Crystal  Symmetry  Case  Method  Remark  Result  experiment
SrAgIn2  Cmcm  neutral In vacancy, 32-atom cell, from the pure elements  MACE-MPA-0 (machine-learned potential)  -  defect formation enthalpy ΔH_f 0.92 eV  -
BaSrZnAl  R3m  -  DFT-PBEsol  -  enthalpy of formation -0.15 eV/atom  -
Ca₂Pd₂CuGe₃  #6  -  DFT-HSE06  -  near-Fermi-level density of states (DOS, window half-width ≈ 0.4 eV) 0.418 states/eV per atom  -
Ti5Fe4Ga  P4/mmm  (101) surface, 8.6 Å film  DFT-HSE06  doubtful: it includes the strain energy of another functional's geometry  γ_surf 2.82 J m⁻²  -
Hf₆PtSn  #200  Hf_Pt× center, pure-element reservoirs, 32-atom supercell  SCAN+rVV10  doubtful: it includes the strain energy of another functional's geometry  defect formation enthalpy ΔH_f 3.68 eV  -
RuBiSb  #14  (0 1 0) surface plane, 13.6 Å slab  HSE12s  -  ionization potential (IP) 4.75 eV  -
K₂MnI₂Cl₄  #139  -  DFT (LDA)  -  magnetic moment 0.33 μB per atom  -
CuNi₃V₄O₁₄  #1  -  DFT-HSE06  -  computed band-gap energy 3.06 eV  -
Li8Pb3  C2/m  -  SevenNet-0 (machine-learned potential)  -  mean atomic volume 19.1 Å³/atom  Li8Pb3 (R-3m): volume = 19.03 Å³/atom (diffraction)
LiSc₂NbN₄  #42  V_Li× center, pure-element reservoirs, 32-atom supercell  DFT-HSE06  doubtful: it includes the strain energy of another functional's geometry  defect formation enthalpy ΔH_f 4.02 eV  -
SrGaSi  P-6m2  (11-20) surface, 22.9 Å film  DFT-HSE06  doubtful: it includes the strain energy of another functional's geometry  γ_surf 0.79 J m⁻²  -
Zr₅TiZn₄  #123  -  r2SCAN+SOC  -  near-Fermi-level density of states (DOS, window half-width ≈ 0.4 eV) 0.751 states/eV per atom  -